We ran rev-vdW-DF2 on F₅Ta (P4/n) (with the lattice vectors of VF₅) and found that its average electron effective mass is 3.94 m0.
When MgMnZn2N (P4/mmm) is calculated with LAK (remark: not the ground state; doubtful), the formation energy from the elements is 0.1 eV atom⁻¹.
We ran DFT-r2SCAN on LaCuV2O7Cl (P4/mmm) and found that its spin polarization P close to the Fermi level is -20.90 % and its maximum spin magnetic moment on a single atom is 0.622 μB.
We ran DFT-r2SCAN on Fe₇RhSi₄V₄ (P4̄3m) (remark: doubtful) and found that its formation energy from the elements is -0.3 eV atom⁻¹.
We ran DFT-HSE06 on As₂ErPd (P4/nmm) (remark: not the ground state) and found that its volume per atom is 20 Å³/atom.
We ran DFT-r2SCAN on Co₄MoRhRuTa (Amm2) (uniaxial strain ε = -1.5% along [100]) and found that its DOS within ~0.2 eV of E_F is 0.723 states/eV per atom, its strain energy E_s is 4.070 meV atom⁻¹ and its uniaxial stress (+ tensile, − compressive) is -7.085 GPa.
We ran r²SCAN+D3(BJ) on BiCu (Pmma) (-1% equibiaxial strain in (001)) and found that its longest Cu bond length in the first coordination shell is 3.188 Å and its strain along the (001) plane normal is 0.741 %.
We ran DFT-HSE06 on Cd₃Hg₂SSe₄ (R3m) and found that its calculated bandgap energy is 0.6 eV.
We ran DFT (LDA) on TiTe2 (P63/mmc) and found that its volume per atom is 25 Å³/atom. In the lab, TiTe2 (P-3m1) shows a volume of 26.76 Å³/atom (diffraction).
When Cu₂HgSSe₃Sn (Cm) (uniaxial strain ε = -1.5% along [001]) is calculated with DFT-PBEsol, the volume per atom is 23 Å³/atom.
We ran MACE-MPA-0 (machine-learned potential) on GaMn₃Se₈V (R3m) and found that its modulus of rigidity (Hill average) is 22.05 GPa, its E_VRH is 54.74 GPa, its elastic stiffness c11 is 68.97 GPa, its elastic stiffness c12 is 25.03 GPa, its elastic stiffness c13 is 14.38 GPa and its elastic stiffness c33 is 72.14 GPa.
We ran DFT-PBEsol on Au₄Se₅Si₂Te (Cm) (remark: without LO-TO splitting) and found that its maximum zone-center phonon frequency (no LO-TO splitting) is 416 1/cm.
When Co₆PdPt₅ (Immm) (+1.6% equibiaxial strain in (001)) is calculated with DFT-r2SCAN, the DOS within ~0.4 eV of E_F is 0.813 states/eV per atom, the spin polarization P close to the Fermi level is -61.81 %, the maximum spin magnetic moment on a single atom is 2.207 μB and the ⟨σ_∥⟩ (tension positive) is 1.392 GPa.
When Hg₄La₃Zn₂ (C2/m) is calculated with SevenNet-0 (machine-learned potential), the modulus of rigidity (Hill average) is 12.23 GPa, the E_VRH is 33.87 GPa, the ν (Hill average) is 0.385, the v_L (polycrystal) is 2.612 km/s, the shear sound speed (polycrystalline) is 1.131 km/s and the θ_D^el is 128.3 K.
When Ba₂NbO₆Ti (P4/mmm) is calculated with MACE-MPA-0 (machine-learned potential), the modulus of rigidity (Hill average) is 87.55 GPa, the E_VRH is 221.7 GPa, the elastic stiffness c11 is 285.6 GPa, the elastic stiffness c12 is 96.83 GPa, the elastic stiffness c13 is 98.67 GPa and the elastic stiffness c33 is 263.0 GPa.
We ran DFT (LDA) on rutile F₂Mg ((110) plane strained biaxially by +3%, remaining dimensions unchanged) and found that its strain energy E_s is 16.11 meV atom⁻¹ and its ⟨σ_∥⟩ (tension positive) is 7.332 GPa.